Calculated properties

PbSn$_{3}$S$_{8}$ [Cmmm, #65] | SevenNet-0 (machine-learned potential) (remark: without LO-TO splitting) | top optical phonon 340 cm-1
cubic zirconium monophosphide, at a pressure of 5 GPa | PET-OMAD-S (machine-learned potential) (remark: without LO-TO splitting) | top optical phonon 353 cm-1
gallium phosphide | GFN1-xTB (tight binding) (remark: without LO-TO splitting) | top optical phonon 300 cm-1; vs measured: highest zone-centre phonon 367 cm⁻¹ (zinc blende, Raman spectroscopy)
YInAlN$_{3}$ [Imm2, #44] | PET-OMat-S (machine-learned potential) (remark: without LO-TO splitting) | top optical phonon 575 cm-1
Tl2CdGeTe4 [I-42m], +2% uniaxial strain along [001] | DFT-PBEsol (remark: without LO-TO splitting) | top optical phonon 213 cm-1
CsCdI$_{2}$Br [Pmmm, #47], +2.4% uniaxial deformation along [010] | DFT (LDA) (remark: without LO-TO splitting) | top optical phonon 139 cm-1
Cd₃SSeTe [#156] | PET-OMat-S (machine-learned potential) (remark: without LO-TO splitting) | top optical phonon 249 cm-1
marcasite-type iron diselenide | PET-MAD-S 1.6 (machine-learned potential) (remark: without LO-TO splitting) | top optical phonon 299 cm-1
ordered Ta$_{0.5}$Nb$_{0.5}$Bi [Cm, #8] | PET-OMat-S (machine-learned potential) (remark: without LO-TO splitting) | top optical phonon 198 cm-1
rhombohedral germanium selenide [R3m, #160], under biaxial strain of +1% in the (0001) plane | PET-MAD-S 1.6 (machine-learned potential) (remark: doubtful: it relaxed to a cell whose proportions differ from the given one's by over 8%; without LO-TO splitting) | top optical phonon 167 cm-1; vs measured: unstrained GeSe (gamma, hexagonal layered, P63mc): highest zone-centre phonon 269 cm⁻¹ (Raman spectroscopy)
ordered Cd$_{0.5}$Zn$_{0.5}$S$_{0.5}$Se$_{0.5}$ [P3m1, #156], at a pressure of 4 GPa | PET-OMAD-S (machine-learned potential) (remark: without LO-TO splitting) | top optical phonon 341 cm-1
fluorite-type CoSi2 [Fm-3m], -3% biaxial strain in the (001) plane | DFT (LDA) (remark: without LO-TO splitting) | top optical phonon 384 cm-1
ordered Sn$_{0.125}$Si$_{0.375}$Ge$_{0.5}$ [Amm2, #38] | DFT-PBE (remark: without LO-TO splitting) | top optical phonon 379 cm-1
AgBiPCl, sheet, +2% biaxial strain in its plane | MACE-MPA-0 (machine-learned potential) (remark: without LO-TO splitting) | top optical phonon 249 cm-1
wurtzite indium antimonide [P6$_{3}$mc, #186] | DFT (LDA) (remark: without LO-TO splitting) | top optical phonon 182 cm-1; vs measured: InSb (zinc blende, F-43m): highest zone-centre phonon 180 cm⁻¹ (Raman spectroscopy)
TiSn$_{2}$SiO$_{8}$ [P$\bar{1}$, #2] | rigid-ion Morse (force field) (remark: without LO-TO splitting) | top optical phonon 907 cm-1
strontium magnesium tungstate [I4/m, #87], +2% biaxial strain parallel to (001), zero out-of-plane strain | DFT-r2SCAN (remark: without LO-TO splitting) | top optical phonon 826 cm-1; vs measured: unstrained Sr2MgWO6 (I4/m): highest zone-centre phonon 857 cm⁻¹ (powder, Raman)
InAlPAs [Pmm2] | DFT-PBE (remark: without LO-TO splitting) | top optical phonon 383 cm-1
Mo3ReS8 [Pmm2] | GFN1-xTB (tight binding) (remark: doubtful: it relaxed to a cell whose proportions differ from the given one's by over 8%; without LO-TO splitting) | top optical phonon 402 cm-1
Tl$_{3}$SbTe$_{3}$ [R3m, #160] | MACE-MPA-0 (machine-learned potential) (remark: doubtful: it relaxed to a cell whose proportions differ from the given one's by over 8%; without LO-TO splitting) | top optical phonon 149 cm-1
Pb2NbRuO6 [P4/mmm] | SevenNet-l3i5 (machine-learned potential) (remark: without LO-TO splitting) | top optical phonon 693 cm-1
Pt5IrGe2Si [Pm] | MACE-MPA-0 (machine-learned potential) (remark: without LO-TO splitting) | top optical phonon 370 cm-1
ordered CaZr$_{0.5}$Ti$_{0.5}$O$_{3}$ [Pmm2, #25], constrained to the Pb$_{2}$ZrTiO$_{6}$ lattice | DFT-PBE (remark: without LO-TO splitting) | top optical phonon 716 cm-1
CuPt-ordered GaP$_{0.5}$As$_{0.5}$, constrained to the Al$_{2}$PAs lattice | GFN1-xTB (tight binding) (remark: without LO-TO splitting) | top optical phonon 347 cm-1
GaAlSb2 [R3m], +0.5% biaxial strain in the (0001) plane | PET-MAD-S 1.6 (machine-learned potential) (remark: without LO-TO splitting) | top optical phonon 317 cm-1
Sr$_{2}$TiMnO$_{6}$ [P4/mmm, #123] | CHGNet 0.3.0 (machine-learned potential) (remark: not the ground state; without LO-TO splitting) | top optical phonon 592 cm-1
InGaAlP$_{3}$ [Cm, #8] | PET-OMat-S+D3(BJ) (machine-learned potential) (remark: without LO-TO splitting) | top optical phonon 431 cm-1
Hg$_{6}$STe$_{5}$ [Cm, #8] | Stillinger-Weber (force field) (remark: without LO-TO splitting) | top optical phonon 318 cm-1
ordered Sn$_{0.5}$Ge$_{0.5}$Se$_{2}$ [P$\bar{3}$m1, #164] | DFT (LDA) (remark: without LO-TO splitting) | top optical phonon 277 cm-1
TiTaO$_{4}$ [P$\bar{4}$m2, #115] | MACE-MPA-0 (machine-learned potential) (remark: without LO-TO splitting) | top optical phonon 609 cm-1
InBP$_{2}$ [P$\bar{4}$m2, #115] | SevenNet-0 (machine-learned potential) (remark: without LO-TO splitting) | top optical phonon 606 cm-1
sphalerite (zinc sulfide), under biaxial strain of +3% in the (001) plane | PET-OMat-S (machine-learned potential) (remark: without LO-TO splitting) | top optical phonon 248 cm-1; vs measured: unstrained ZnS (F-43m): highest zone-centre phonon 277.5 cm⁻¹ (16 K, Raman scattering)